Computed values

We ran PBEsol on orthorhombic nickel germanide (+2% biaxial strain in the (001) plane, other dimensions held) and found that its D(E) averaged from about 0.2 eV below to about 0.2 eV above E<sub>F</sub> is 0.308 states/eV per atom, its strain energy is 11.04 meV/atom and its direction-averaged in-plane stress σ<sub>ip</sub> (positive for tension) is 6.577 GPa.
We ran MS2 on B1 zinc oxide (remark: doubtful: it includes the strain energy of another functional's geometry) and found that its enthalpy of formation is -1.26 eV/atom. When ZnO (wurtzite, P63mc) is measured, the formation enthalpy is -350.5 kJ/mol (298.15 K).
We ran GLLB-SC on SnGeTi2O8 (space group P3) (at 3 GPa) and found that its m<sub>h</sub>* (harmonic average over directions) is 3.620 m₀.
When ZnMgO<sub>2</sub> (space group Cm, monoclinic) is calculated with rigid-ion Morse (force field), the mean atomic volume is 11.8 Å³ per atom.
We ran PBE on Co<sub>3</sub>Dy<sub>2</sub>Ge<sub>5</sub> (space group C2/c, monoclinic) and found that its enthalpy of formation is -0.58 eV/atom.
When HfTa2NbC4 (space group Pmm2) is calculated with PBEsol, the D(E) averaged from about 0.2 eV below to about 0.2 eV above E<sub>F</sub> is 0.323 states/eV per atom.
We ran PBE on LuYO<sub>3</sub> (space group P3m1, trigonal) (-2% biaxial strain in the (11-20) plane) and found that its a-axis length is 3.582 Å, its unit-cell parameter c is 5.717 Å, its ρ<sub>calc</sub> is 7.996 g/cm³, its average nearest-neighbor distance is 2.231 Å, its minimum first-shell coordination distance d<sub>min</sub> of O is 2.151 Å and its longest center-to-vertex distance in the O coordination polyhedron is 2.581 Å.
We ran GW (G0W0 from PBE) on SnZrCa<sub>2</sub>O<sub>6</sub> (space group P4/mmm, tetragonal) and found that its calculated band gap E<sub>g</sub> is 4.16 eV.
When ZnMgSi<sub>2</sub>O<sub>6</sub> (space group R3, rhombohedral) is calculated with PBEsol, the calculated minimum direct energy gap is 4.697 eV.
When rock-salt silver chloride (space group Fm-3m, cubic) (+1.5% uniaxial strain along [110]) is calculated with HSE06@PBE, the calculated band gap E<sub>g</sub> is 2.31 eV. Experimentally, unstrained AgCl (rock-salt, Fm-3m) has a band gap of 3.2 eV (300 K, indirect).
We ran GW (G0W0 from PBEsol) on KLaTi2O6 (space group P4/mmm) and found that its calculated band gap E<sub>g</sub> is 3.41 eV.
When PbTi<sub>3</sub> (space group P6<sub>3</sub>/mmc, hexagonal) (+3.6% biaxial strain in the (0001) plane) is calculated with PBEsol, the D(E) averaged from about 0.2 eV below to about 0.2 eV above E<sub>F</sub> is 1.296 states/eV per atom, the strain energy is 25.80 meV/atom and the direction-averaged in-plane stress σ<sub>ip</sub> (positive for tension) is 6.011 GPa.
When Ba2ZrTiO6 (space group P4/mmm) (at 8 GPa) is calculated with HSE06, the calculated band gap E<sub>g</sub> is 3.79 eV. Experiment gives Ba2ZrTiO6 (alloy, Pm-3m) at ambient pressure a band gap of 3.3 eV (diffuse reflectance).
When CrZrCSi (space group R3m, rhombohedral) (at 6 GPa) is calculated with PW91 (remark: doubtful), the D(E) averaged from about 0.2 eV below to about 0.2 eV above E<sub>F</sub> is 0.492 states/eV per atom.
We ran PET-OMat-S (machine-learned potential) on Au2PdInSn4 (space group P2/m) and found that its mean atomic volume is 24.5 Å³ per atom.
We ran r2SCAN on a freestanding sheet of GeSSe (on the lattice of PtSSe) and found that its calculated band gap E<sub>g</sub> is 0.61 eV.
We ran PBEsol on SnSi<sub>5</sub> (space group Imm2, orthorhombic) (at 1.5 GPa) (remark: without LO-TO splitting) and found that its ω<sub>max</sub>(Γ) is 507 cm-1.
We ran PBE+U on rutile-type vanadium(II) fluoride (+1% biaxial strain in the (001) plane) (remark: without LO-TO splitting) and found that its ω<sub>max</sub>(Γ) is 459 cm-1.
When HfZrO4 (space group P-4m2) (-2.25% biaxial strain in the (001) plane) is calculated with HSE06@PBE, the calculated minimum direct energy gap is 6.466 eV.
When AlGa<sub>2</sub>Sc<sub>2</sub>N<sub>5</sub> (space group R3m, rhombohedral) is calculated with r2SCAN+rVV10, the m<sub>h</sub>* (harmonic average over directions) is 0.678 m₀.
We ran PBE on ε-dititanium nitride (+1.5% uniaxial strain along [100]) (remark: without LO-TO splitting) and found that its ω<sub>max</sub>(Γ) is 626 cm-1.
We ran PBE on Ti2NbN3 (space group P-3m1) (+2.4% biaxial strain in the (0001) plane) and found that its mean atomic volume is 10.3 Å³ per atom.
When Ta<sub>2</sub>HfO<sub>6</sub> (space group P-3m1, trigonal) is calculated with MACE-MPA-0 (machine-learned potential) (remark: doubtful: it relaxed to a cell whose proportions differ from the given one's by over 8%), the enthalpy of formation is -2.91 eV/atom.
We ran SevenNet-l3i5 (machine-learned potential) on Cd<sub>2</sub>SrGe<sub>2</sub> (space group I4/mmm, tetragonal) and found that its enthalpy of formation is -0.32 eV/atom.